Calculated properties

BLYP+D3(BJ)-ATM predicts that Zn$_3$BeTe$_4$ (P-43m) (+3% equibiaxial strain in (001)) has a calculated smallest direct gap of 1.505 eV.
HSE06+D3 predicts that AlYSe$_3$ (R3m) has a calculated smallest direct gap of 2.816 eV.
DFT (r2SCAN) gives TaAg$_3$Se$_4$ (P-43m) a lowest optical phonon at the zone centre (negative if imaginary) of 35.71 cm⁻¹, a mean lattice thermal conductivity at 300 K of 1.927 W/(m K) and a mean lattice thermal conductivity at 300 K with a single isotope of each element of 1.934 W/(m K).
DFT (LDA) gives Bi$_4$P$_2$S$_3$ (P-3m1) a formation energy of -0.15 eV/atom.
DFT-PBEsol gives Ti$_3$C$_2$Sn MAX phase a calculated band gap of 0.00 eV.
rev-vdW-DF2 predicts that HfTeSe (C2/m) (at 6 GPa) has a volume of 24.1 Å³/atom.
B3PW91 gives Zn$_3$Cd$_3$S$_4$Te$_2$ (P3m1) a calculated band gap of 1.68 eV.
PET-OMat-S+D3(BJ) (machine-learned potential) predicts that GaPS2Se2 (C2, No. 5) has a volume of 23.5 Å³/atom.
evGW0@r2SCAN gives Cd$_4$SSe$_3$ (Pm) (under biaxial strain of +1.6% in the (001) plane, other dimensions fixed) a calculated smallest direct gap of 1.381 eV.
DD-r2SCANH predicts that Ce$_2$N$_2$Se (P-3m1) (under biaxial strain of -3% in the (0001) plane, other dimensions fixed) has a calculated band gap of 1.68 eV.
DFT (r2SCAN) predicts that copper indium sulfide (CuInS$_2$) (Pmn2$_1$) has a volume of 21.3 Å³/atom. When CuInS2 (I-42d) is measured, the volume is 21.22 Å³/atom (diffraction).
HISS predicts that HfV2O7 (Pa-3) has a calculated band gap of 4.81 eV.
hybrid DFT (HSE06) predicts that HfAl5 (Cmmm) has a calculated band gap of 0.00 eV.
DFT-PBEsol predicts that PdRbCsF$_4$ (Pmmm) has a lowest optical phonon at the zone centre (negative if imaginary) of 60.69 cm⁻¹.
DFT-PBEsol gives Rb2CaMgAs2 (P-4m2) (remark: without LO-TO splitting) a highest zone-center phonon frequency of 247 cm-1.
DFT-PBEsol predicts that Al$_2$La$_2$S (R-3m) (constrained to the La$_2$Al$_2$Se lattice) has a density of states within about 0.2 eV of the Fermi level of 0.415 states/eV per atom, a Drude plasma energy (mean over directions) of 2.621 eV, a Drude plasma energy (in the basal plane) of 2.587 eV, a Drude plasma energy (along c) of 2.689 eV, a resistivity times mean free path, ρλ (mean over directions) of 32.05 10⁻¹⁶ Ω m² and a resistivity times mean free path, ρλ (in the basal plane) of 33.11 10⁻¹⁶ Ω m².
DFT-PBEsol predicts that NbYP$_2$ (R-3m) has a volume of 18.3 Å³/atom.
DFT-PBEsol gives Sr2Ca2Bi2S (I4/mmm) (-4.5% uniaxial strain along [001]) an energy relative to the unstrained cell of 19.52 meV/atom and a uniaxial stress, positive in tension of -4.453 GPa.
PET-OMAD-S (machine-learned potential) gives CuRu$_2$W (Fm-3m) (remark: without LO-TO splitting) a highest zone-center phonon frequency of 214 cm-1.
DFT (r2SCAN) predicts that AlGaSc$_2$N$_4$ (P2/m) (uniaxial [100] strain of -1%) has a longest distance from Sc to its first shell of neighbours of 2.225 Å and a mean transverse strain of 0.249 %.
rVV10 gives MoTaSSe$_3$ (P3m1) a density of states within about 0.2 eV of the Fermi level of 0.454 states/eV per atom, a shear modulus (Hill average) of 26.39 GPa, a Young's modulus (Hill average) of 67.40 GPa, an elastic constant C11 of 158.5 GPa, an elastic constant C12 of 50.63 GPa and an elastic constant C13 of 12.04 GPa.
optB88-vdW predicts that Z-phase CrTaN (+1.5% equibiaxial strain in (001)) (remark: without LO-TO splitting) has a highest zone-center phonon frequency of 575 cm-1.
optB86b-vdW gives MgCdZn4Se2Te4 (C222) (remark: doubtful: it includes the strain energy of another functional's geometry) an energy of mixing from CdZn2SeTe2 and MgZn2SeTe2 in the I-4m2 structure of -0.483 meV/atom.
DFT (LDA) gives Al$_3$InP$_3$As (Pmm2) (under biaxial strain of +1.5% in the (001) plane, other dimensions fixed) an energy relative to the unstrained cell of 5.371 meV/atom and a mean in-plane stress, positive in tension of 2.561 GPa.